crystal  space group  system  experimental value  theory  result
IrZrP2  P4/nmm, no. 129  -  -  r2SCAN  V/N 16.0 Å^3/atom
Sc2AlN3  P-3m1, no. 164  -  -  AM05  calculated energy band gap 0.29 eV
Sr2PbTiO6  P4/mmm, no. 123  -  -  PBEsol  V/N 13.5 Å^3/atom
palladium diarsenide  I4/mmm, no. 139  (001) plane strained biaxially by +2.4%, remaining dimensions unchanged  -  PBE+D3(BJ)  density of electronic states g(E) within roughly 0.2 eV on either side of the Fermi level 0.425 states/eV per atom; Fermi velocity averaged over the Fermi surface 7.693 10⁵ m/s; ΔE vs. the undeformed cell 12.79 meV atom⁻¹; direction-averaged in-plane stress σip (positive for tension) 4.719 GPa
In5AlP6  Cm  +1.5% uniaxial strain along [001]  -  PBEsol  me* 0.07 m_e
chalcopyrite MgSiN2  I-42d  -  MgSiN2 (wurtzite-type superstructure, orthorhombic, Pna21): band gap = 5.6 eV (powder, X-ray absorption and emission spectroscopy)  SCAN  calculated energy band gap 4.03 eV
Ga3BAs4  P-43m  -  -  PBE0  calculated lowest direct band-gap energy E_dir 1.993 eV
IrPtSi2  Pmc2_1, no. 26  -  -  LDA  density of electronic states g(E) within roughly 0.2 eV on either side of the Fermi level 0.152 states/eV per atom